Computed values

Crystal & Space group & Functional & Remark & Result & measured \\
\hline
NaSr3Hf2Ta3N10 & P1 & DFT (r2SCAN) & - & V/N 14.0 Å^3/atom & - \\
triclinic As$_8$SeS$_5$ & P1 & hybrid DFT (HSE06) & - & theoretical minimum direct band gap 2.84 eV & - \\
KNa2Sb & Fm-3m & r2SCAN+rVV10 & - & ρ 3.06 g/cm3; decomposition energy ΔE$_d$ (compound minus competing phases) -19 meV/atom; crystal binding energy relative to isolated atoms 2.09 eV/atom & - \\
(0001)-oriented trigonal Hf$_2$N surface & P$\bar{3}$m1 & DFT (r2SCAN) & - & work function Φ 4.72 eV & - \\
orthorhombic ZrSc$_2$N & Immm & DFT (r2SCAN) & - & net magnetic moment μ 0.00 μ_B/atom & - \\
orthorhombic MnFe$_2$Si & Ama2 & DFT (r2SCAN) & - & net magnetic moment μ 1.86 μ_B/atom & MnFe2Si (Fm-3m): saturation moment per atom 0.4625 μB (2 K, spontaneous magnetization) \\
KSrSc6Au8Ge8 & P3m1 & DFT (r2SCAN) & the magnetic order is undecided & net magnetic moment μ 0.03 μ_B/atom & - \\
cubic YNaCs$_2$H$_6$ & Fm$\bar{3}$m & DFT (r2SCAN) & - & V/N 19.8 Å^3/atom & - \\